{"formula": "monoclinic GaTe", "sg": "C2/m", "xc": "HSEsol", "V/N [Å3/atom]": 30.2, "measured": "volume 29.94 Å³/atom (diffraction)"}
{"formula": "SrO₂", "sg": "I4/mmm, #139", "xc": "vdW-DF3-opt2", "V/N [Å3/atom]": 13.8, "measured": "volume 13.76 Å³/atom (diffraction)"}
{"formula": "θ-CuAl2", "sg": "I4/mcm", "xc": "LAK", "V/N [Å3/atom]": 14.6, "measured": "volume 14.96 Å³/atom (diffraction)"}
{"formula": "PdTe₂", "sg": "P3̄m1, #164", "xc": "r2SCANh", "V/N [Å3/atom]": 25.0, "measured": "volume 23.90 Å³/atom (113 K, diffraction)"}
{"formula": "Rb2CO3", "sg": "P21/c", "xc": "HSEsol", "V/N [Å3/atom]": 17.8, "measured": "volume 17.98 Å³/atom (diffraction)"}
{"formula": "gamma-WO₃", "xc": "revTPSS", "V/N [Å3/atom]": 14.1, "measured": "volume 13.22 Å³/atom (diffraction)"}
{"formula": "LaTe₃", "sg": "Cmcm, #63", "xc": "PBE+D3", "V/N [Å3/atom]": 31.1}
{"formula": "cubic CdF₂", "xc": "B3LYP", "V/N [Å3/atom]": 13.6, "measured": "volume 13.03 Å³/atom (diffraction)"}
{"formula": "BiCuOSe", "sg": "P4/nmm", "xc": "HSE06+D3", "V/N [Å3/atom]": 16.4}
{"formula": "PdSn2", "sg": "I41/acd", "xc": "PET-OMat (a learned potential that was trained on PBE), at its own relaxed structure and not DFT's", "V/N [Å3/atom]": 22.5, "measured": "volume 21.37 Å³/atom (diffraction)"}
{"formula": "Tl", "sg": "P63/mmc", "xc": "RPBE", "V/N [Å3/atom]": 33.7, "measured": "volume 28.57 Å³/atom (297 K, diffraction)"}
{"formula": "SrGe2", "sg": "P-3m1", "xc": "vdW-DF3-opt2", "V/N [Å3/atom]": 25.2, "measured": "volume 25.11 Å³/atom (diffraction)"}
{"formula": "C15 Rh₂Lu", "sg": "Fd3̄m, #227", "xc": "optB88-vdW", "V/N [Å3/atom]": 17.3, "measured": "volume 17.04 Å³/atom (diffraction)"}
{"formula": "hydroxyl topaz (Al₂SiO₆H₂)", "sg": "Pnma, #62", "xc": "HSE06+D3", "V/N [Å3/atom]": 7.9}
{"formula": "A15 IrV₃", "xc": "revTPSS", "V/N [Å3/atom]": 13.3, "measured": "volume 13.70 Å³/atom (diffraction)"}
{"formula": "WAl₆Ca₄O₁₆", "sg": "I4̄3m, #217", "xc": "BEEF-vdW", "V/N [Å3/atom]": 15.7, "measured": "volume 14.85 Å³/atom (diffraction)"}